According to LDA, TiNiGe2 (space group Pmn21) (-1.5% biaxial strain in the (001) plane) has an average volume per atom of 13.6 A^3/atom.
According to PET-OMAD-S (machine-learned potential), ordered YSc$_{0.5}$Al$_{0.5}$N$_2$ (space group P2/m) (remark: without LO-TO splitting) has a highest-frequency Γ mode without LO–TO splitting of 646 cm^-1.
At the rigid-ion Morse (force field) level, ordered Sn$_{0.5}$Si$_{0.5}$O$_2$ (space group P2$_1$/c) (+1% axial strain in the [100] direction) shows a strain energy per atom of 1.039 meV per atom and a uniaxial stress (tension positive) of 3.303 GPa.
At the PBEsol level, Al4 As5 Ga3 P2 (space group Cm) (under biaxial strain of -2% in the (010) plane) shows an average volume per atom of 21.5 A^3/atom.
At the r2SCAN+D4 level, ordered In$_{0.5}$Al$_{0.5}$P (space group R3m) (external pressure of 8 GPa) shows a computed E$_g$ of 1.46 eV. In experiments on In0.5Al0.5P (zincblende random alloy, F-43m), the smallest direct gap is 2.6 eV (film, low-temperature optical absorption).
According to PBE, TaNb2N3 (space group Amm2) (remark: doubtful: it includes the strain energy of another functional's geometry) has a heat of formation of -1.16 eV/atom.
At the PBEsol level, LaYSc2O6 (space group Cm) (+2.25% uniaxial strain along [100]) (remark: doubtful) shows a direction-averaged hole mass m$_h$ (harmonic mean) of 1.652 m_0.
According to PBEsol, Sc3CoB2C2 (space group Imm2) (-0.5% biaxial strain in the (010) plane) has an average volume per atom of 11.6 A^3/atom.
According to PET-OMAD-S (machine-learned potential), SnSiGe2 (space group Fmm2) (+1% biaxial strain in the (001) plane) has an average volume per atom of 26.5 A^3/atom.
At the r2SCAN+D4 level, ordered In$_{0.75}$Al$_{0.25}$N (space group Pm) shows an average electron effective mass of 0.11 m_0.
According to AM05, Ge1 O4 Ti1 (space group P$\bar{4}$m2) (using the HfGeO$_4$ cell parameters) has a computed minimum direct band gap of 1.158 eV.
According to PBE, Mo2 Nb1 W1 (space group Fm$\bar{3}$m) has a bulk elastic modulus of 250 GPa.
According to PBE, Al8 Ca1 Y1 (space group Cmmm) (-1.2% axial strain in the [010] direction) has a lattice parameter along the a axis of 6.032 Å, a b of 11.30 Å, a unit cell dimension c of 6.007 Å, a density of 2.796 g/cm^3, an average nearest-neighbor distance ⟨d$_{NN}$⟩ of 2.712 Å and a shortest bond length from Y to its first coordination sphere of 3.254 Å.
According to PBEsol, O3 Pb1 Zr2 (space group P$\bar{6}$m2) (external pressure of 6 GPa) has a computed E$_g$ of 0.00 eV.
According to PBE, LiRhPtBi (space group F-43m) (at 6 GPa) has a computed E$_g$ of 0.00 eV.
According to r²SCAN, wurtzite CdS has a computed minimum direct band gap of 1.575 eV. In experiments on it, the band gap is 2.4 eV (295 K).